Calculated properties

r2SCAN+U predicts that LiBaTiF₆ [C2/c] has a calculated Eg^dir of 2.07 eV. HSE predicts that Li₂PbGeTe₄ [Cm] has a calculated Eg^dir of 1.14 eV, a bandgap calculated with spin–orbit coupling (SOC) of 0.94 eV and a calculated lowest direct energy gap with spin–orbit effects of 1.08 eV. HSE gives CuMnF₆ [R-3] a calculated Eg^dir of 3.30 eV. HSE gives C₁₆H₁₄O₂ [P2₁] a calculated Eg^dir of 3.88 eV and a bandgap calculated with spin–orbit coupling (SOC) of 3.88 eV. r2SCAN+rVV10 gives Cd₂GeSe₄ [I-42m] a calculated Eg^dir of 1.86 eV. HSE gives RbLiSnS₂ [C2/m] a calculated Eg^dir of 2.38 eV, a bandgap calculated with spin–orbit coupling (SOC) of 2.06 eV and a calculated lowest direct energy gap with spin–orbit effects of 2.37 eV. HSE gives rhenium(V) bromide [P-1] a calculated Eg^dir of 0.28 eV. HSE gives Ag₃Sb₃O₆(PO₄)₂ [P2₁/c] a calculated Eg^dir of 2.37 eV, a bandgap calculated with spin–orbit coupling (SOC) of 2.33 eV and a calculated lowest direct energy gap with spin–orbit effects of 2.33 eV. HSE predicts that BaWO₂F₄ [P2/c] has a calculated Eg^dir of 5.89 eV, a bandgap calculated with spin–orbit coupling (SOC) of 5.80 eV and a calculated lowest direct energy gap with spin–orbit effects of 5.81 eV. r²SCAN predicts that NaPaF₅ [C2/c] has a calculated Eg^dir of 1.33 eV and a bandgap calculated with spin–orbit coupling (SOC) of 1.09 eV. HSE gives CeMgS₃ [P2₁/m] a calculated Eg^dir of 0.86 eV, a bandgap calculated with spin–orbit coupling (SOC) of 0.71 eV and a calculated lowest direct energy gap with spin–orbit effects of 0.75 eV. HSE gives Na2SrVO(PO4)2 [Pnma] a calculated Eg^dir of 4.10 eV. HSE gives IrSbAs [P2₁/c] a calculated Eg^dir of 1.01 eV, a bandgap calculated with spin–orbit coupling (SOC) of 0.57 eV and a calculated lowest direct energy gap with spin–orbit effects of 1.01 eV. In experiments on IrSbAs (phase not stated), the band gap is 0.4 eV (ceramic, thermal gap, approximate, from data up to 800 K, resistivity vs temperature). HSE predicts that NiPd₃Se₄ [P4₂/m] has a calculated Eg^dir of 0.79 eV, a bandgap calculated with spin–orbit coupling (SOC) of 0.42 eV and a calculated lowest direct energy gap with spin–orbit effects of 0.73 eV. HSE predicts that calcium diiodide [P-3m1] has a calculated Eg^dir of 5.21 eV, a bandgap calculated with spin–orbit coupling (SOC) of 4.24 eV and a calculated lowest direct energy gap with spin–orbit effects of 4.90 eV. In experiments on it, the band gap is 6.0 eV. HSE gives C₆H₆N₄O [P2₁/c] a calculated Eg^dir of 2.91 eV and a bandgap calculated with spin–orbit coupling (SOC) of 2.91 eV. HSE gives C₉H₇ClN₂S₂ [P2₁] a calculated Eg^dir of 2.49 eV and a bandgap calculated with spin–orbit coupling (SOC) of 2.47 eV. HSE predicts that C₁₀H₈N₂O₃S [P-1] has a calculated Eg^dir of 3.79 eV and a bandgap calculated with spin–orbit coupling (SOC) of 3.76 eV. HSE gives Rb₂SnVI₆ [Fm-3m] a calculated Eg^dir of 3.01 eV and a bandgap calculated with spin–orbit coupling (SOC) of 2.93 eV. HSE gives Co₂V₃W(PO₄)₆ [P1] a calculated Eg^dir of 2.16 eV. GW (G0W0 from r2SCAN) predicts that Ba₂BiTaO₆ [C2/m] has a calculated Eg^dir of 3.92 eV, a Z(VBM) of 0.78, a quasi-particle pole strength at the conduction band bottom of 0.81, a bandgap calculated with spin–orbit coupling (SOC) of 3.27 eV and a calculated lowest direct energy gap with spin–orbit effects of 3.33 eV. When Ba2BiTaO6 (R-3) is measured, the band gap is 3.2 eV (film, 40 nm, optical absorption). r2SCAN+U+rVV10 gives NiSbO₂I [P2₁/m] a calculated Eg^dir of 1.36 eV and a bandgap calculated with spin–orbit coupling (SOC) of 1.19 eV. HSE predicts that K₂MgPa₂Se₆ [C2/m] has a calculated Eg^dir of 2.20 eV. HSE gives brownmillerite (C4AF) a calculated Eg^dir of 3.35 eV. HSE gives Hg2MnCl6 [C2/m] a calculated Eg^dir of 3.10 eV and a bandgap calculated with spin–orbit coupling (SOC) of 3.10 eV. HSE predicts that InGa₂PaBr₈ [P2/m] has a calculated Eg^dir of 1.70 eV, a bandgap calculated with spin–orbit coupling (SOC) of 1.47 eV and a calculated lowest direct energy gap with spin–orbit effects of 1.47 eV. HSE predicts that Co₂MnV₃(PO₄)₆ [P1] has a calculated Eg^dir of 1.62 eV. HSE gives Cs2RbNpBr6 [P21/c] a calculated Eg^dir of 3.83 eV. HSE predicts that KMgMnCl₆ [C2/c] has a calculated Eg^dir of 1.85 eV. HSE predicts that Sr₆YAl(BO₃)₆ [R-3] has a calculated Eg^dir of 6.85 eV and a bandgap calculated with spin–orbit coupling (SOC) of 6.82 eV. HSE predicts that Tl₃ICl₂ [Immm] has a calculated Eg^dir of 2.57 eV, a bandgap calculated with spin–orbit coupling (SOC) of 2.30 eV and a calculated lowest direct energy gap with spin–orbit effects of 2.31 eV. HSE gives CuAuSeS₃ [P2₁/m] a calculated Eg^dir of 1.55 eV, a bandgap calculated with spin–orbit coupling (SOC) of 1.09 eV and a calculated lowest direct energy gap with spin–orbit effects of 1.59 eV.